Computed values

Task: estimate the GGA-PBEsol result for rhombohedral Ge₃Si₃N₈ in R-3m.
Answer: static dielectric constant 13.3

Q: What does r2SCAN meta-GGA give for neutral V_{Hf} (next to 4 N) in orthorhombic Hf₄CN₂ in Cmme (supercell of 28 atoms)?
A: The density of states within about 0.4 eV of the Fermi level is 0.371 states/eV per atom.

Task: estimate the GGA-PBEsol result for Fe substituting for V in Ta2V3Mn in R-3m (1 in 12).
Answer: density of states within about 0.4 eV of the Fermi level 0.721 states/eV per atom

Q: What does GGA-PBE give for orthorhombic K₂Na₂Pb₂PN₃ in Fmm2?
A: The formation energy is 0.41 eV per atom.

Q: What does MACE-MPA-0 (machine-learned potential) give for monoclinic Pb₄SnTe₄S in C2/m?
A: The volume is 33.2 Å³ per atom.

Q: What does PET-OMAD-S (machine-learned potential) give for orthorhombic TaNbAsP in Imm2?
A: The shear modulus (Hill average) is 92.44 GPa and the Young's modulus (Hill average) is 236.2 GPa.

Q: What does PW91 give for orthorhombic Cs₃Rb₃Au₂Ge₈ in Pmm2 (remark: doubtful: it includes the strain energy of another functional's geometry)?
A: The energy of mixing from Rb3AuGe4 and Cs3AuGe4 in the Pmmn structure is 4.149 meV/atom.

Task: estimate the GGA-PBEsol result for rhombohedral LaNi₂Si in R-3m.
Answer: density of states within about 0.2 eV of the Fermi level 0.706 states/eV per atom and mean Fermi velocity 4.258 10⁵ m/s

Task: estimate the GGA-PBE result for the (001) surface of ScAlO3 in C2/m (6.4 Å film).
Answer: electron affinity 2.37 eV

Task: estimate the PBE+D3 result for the (100) facet of orthorhombic Al₃P₂As in Imm2 (5.8 Å thick) (remark: doubtful: it includes the strain energy of another functional's geometry).
Answer: surface energy 1.06 J/m²

Q: What does GGA-PBEsol give for La2BiO2 in I4/mmm?
A: The lattice constant a is 4.030 Å and the lattice constant c is 14.06 Å.
When La2BiO2 (I4/mmm) is measured, a = 4.084 Å (powder).

Task: estimate the GGA-PBE result for the (100) surface of In3PSb2 in I-4m2 (6.8 Å film).
Answer: electron affinity 4.38 eV

Q: What does r2SCAN meta-GGA give for the (010) surface of TiTaNbC3 in Imm2 (6.6 Å film)?
A: The density of states within about 0.2 eV of the Fermi level is 0.220 states/eV per atom.

Q: What does B3LYP give for neutral V_{Cl} in trigonal ZrPCl in P3m1 ((0001)-oriented, in-plane biaxial strain of +2.4%, supercell size 27 atoms)?
A: The calculated widest gap near the Fermi level is 1.756 eV and the calculated gap between filled and empty levels is 0.000 eV.

Task: estimate the MACE-MPA-0 (machine-learned potential) result for TiAl in Pmmm.
Answer: formation energy -0.20 eV per atom
In experiments on TiAl (γ, P4/mmm), the formation enthalpy is -75.32 kJ/mol, or -0.3903 eV/atom (300 K).

Q: What does DFT-LDA give for the (101) surface of tetragonal WSi2 in I4/mmm (9.0 Å film)?
A: The density of states within about 0.2 eV of the Fermi level is 0.456 states/eV per atom.

Q: What does MACE-MPA-0 (machine-learned potential) give for rhombohedral TiFeO₃ in R32?
A: The volume is 11.0 Å³ per atom.
As measured, TiFeO3 (R-3) has a volume of 10.53 Å³/atom (diffraction).

Q: What does HSEsol give for the (100) facet of tetragonal HgCd₂SeTe₂ in I-4m2 (9.2 Å thick)?
A: The electron affinity is 4.26 eV.

Q: What does SCAN give for the (110) facet of monoclinic NaBS₂ (sodium metathioborate) in P2₁/c (8.5 Å thick)?
A: The electron affinity is 2.93 eV.

Q: What does SevenNet-0+D3(BJ) (machine-learned potential) give for tetragonal LaSi₂TaO₈ in I-4m2?
A: The formation energy is -2.93 eV per atom.

Q: What does r2SCAN+D3(BJ) give for monoclinic HfSn₃Se₂S₆ in C2/m?
A: The mean distance from Sn to its 6 nearest neighbours is 2.603 Å and the mean distance from Hf to its 6 nearest neighbours is 2.604 Å.

Task: estimate the GGA-PBEsol result for the (001) facet of rocksalt rubidium chloride (13.1 Å thick).
Answer: mean distance to the nearest neighbour 3.245 Å, distance between the film's outermost nuclei 9.789 Å and shortest distance between two atoms 3.237 Å

Task: estimate the MACE-MPA-0+D3(BJ) (machine-learned potential) result for neutral V_{Zn} (site 1 of 2) in triclinic Mg₂CdZnO₄ in P1 (vs. pure elements, 32 atoms/cell).
Answer: formation energy 5.11 eV

Q: What does DFT-LDA give for the (100) surface of Si2CGe in Pmn21 (10.1 Å film)?
A: The electron affinity is 4.78 eV.

Task: estimate the r2SCAN meta-GGA result for a 2D sheet of monoclinic TiSnS₂Se₂ in C2/m (thickness of 2 layers).
Answer: calculated band gap 0.00 eV

Task: estimate the PBE+D3(BJ) result for a 2D sheet of trigonal In₂SeS in P3m1 (thickness of 2 layers).
Answer: calculated band gap 1.17 eV

Task: estimate the GGA-PBE result for tetragonal CaTiB₄C₄ in P4/m.
Answer: density of states within about 0.4 eV of the Fermi level 0.158 states/eV per atom

Q: What does DFT-LDA give for InAl2BSb4 in R3m?
A: The lattice constant a is 4.217 Å and the lattice constant c is 41.92 Å.

Q: What does GGA-PBE give for neutral V_{F} in alpha-gallium fluoride (supercell of 32 atoms)?
A: The net spin moment of the cell is 0.921 μB and the largest spin moment on one atom is 0.154 μB.

Q: What does HSE06 hybrid DFT give for the (100) facet of cristobalite-type germania in P4₁2₁2 (9.9 Å thick)?
A: The ionization energy is 9.67 eV.

Task: estimate the PBE0@PBE result for neutral V_{O} (site 2 of 3) in orthorhombic SnGe₃O₈ in Cmmm (supercell of 24 atoms).
Answer: calculated widest gap near the Fermi level 2.084 eV and calculated gap between filled and empty levels 2.084 eV

Q: What does rigid-ion Morse (force field) give for cubic barium stannate?
A: The longitudinal speed of sound in a polycrystal is 6.207 km/s, the transverse speed of sound in a polycrystal is 3.581 km/s and the elastic Debye temperature is 490.7 K.
Measurements on it find a longitudinal speed of sound of 6150 m/s, or 6.15 km/s (cubic, single crystal, 298 K, flux-grown), a transverse speed of sound of 3814 m/s (cubic, ceramic, about 95% dense, ultrasonic pulse-echo) and a Debye temperature of 497 K (cubic, single crystal, calorimetric).